PET-OMat-S (machine-learned potential) predicts that TaWMo2C4 in P3m1 has a volume per atom of 10.7 Å3/atom. LDA predicts that Mg2CdZnTe4 in P-4m2 has a volume per atom of 31.1 Å3/atom. GFN1-xTB (tight binding) predicts that InGa2P3 in I-4m2 has a volume per atom of 23.4 Å3/atom. r²SCAN gives LaMnAsO6 in P312 a volume per atom of 12.2 Å3/atom. PBEsol predicts that MnVF6 in R-3 has a volume per atom of 12.8 Å3/atom. HSE03 predicts that Hf2MoIn in Cmmm has a volume per atom of 20.1 Å3/atom. PBEsol gives MgCd3SeTe3 in Amm2 a volume per atom of 32.4 Å3/atom. In the lab, OsO4 (C2) shows a volume of 16.43 Å³/atom (diffraction). r2SCAN+rVV10+SOC gives OsO4 in I-42m a volume per atom of 15.0 Å3/atom. r²SCAN predicts that TiTaAl2 in P2/m has a volume per atom of 16.8 Å3/atom. PET-OMAD-S (machine-learned potential) gives SrLaAgSe3 in Cmcm a volume per atom of 26.6 Å3/atom. As measured, CsAgCl2 (Cmcm) has a volume of 29.84 Å³/atom (diffraction). PBEsol gives tetragonal CsAgCl2 a volume per atom of 30.0 Å3/atom. PBEsol gives Ge3SnO8 in Pmmm a volume per atom of 10.1 Å3/atom. PBEsol gives BaIr2O6 in P-31m a volume per atom of 14.9 Å3/atom. PBEsol predicts that ZrRuNiIn in F-43m has a volume per atom of 15.9 Å3/atom. In experiments on Ca2P2O7 (P41), the volume is 12.27 Å³/atom (diffraction). HSE06 gives Ca2P2O7 in C2/m a volume per atom of 13.1 Å3/atom. rev-vdW-DF2 gives HgAs2 in Fmmm a volume per atom of 25.2 Å3/atom. BEEF-vdW gives HfZr3Au2 in P4mm a volume per atom of 21.3 Å3/atom. HSE06 predicts that CdCuOS in P4/nmm (-0.75% biaxial strain in the (100) plane) has a volume per atom of 17.7 Å3/atom. PBEsol predicts that GaAl2P3 in P3m1 (at 8 GPa) has a volume per atom of 18.8 Å3/atom. Experiment gives CaTiO3 (Pnma) a volume of 11.18 Å³/atom (diffraction). LDA predicts that perovskite CaTiO3 in Pnma has a volume per atom of 10.7 Å3/atom. As measured, unstrained MoP (P-6m2) has a volume of 14.35 Å³/atom (diffraction). PET-OMat-S (machine-learned potential) predicts that MoP in P-6m2 (-1.5% biaxial strain in the (11-20) plane) has a volume per atom of 14.2 Å3/atom. r²SCAN gives Ag2SrSnCl6 in R3 a volume per atom of 27.7 Å3/atom. r²SCAN predicts that AgCuIn2Se4 in I-4 has a volume per atom of 26.2 Å3/atom. vdW-DF-cx predicts that SbLaO3 in R3m has a volume per atom of 20.7 Å3/atom.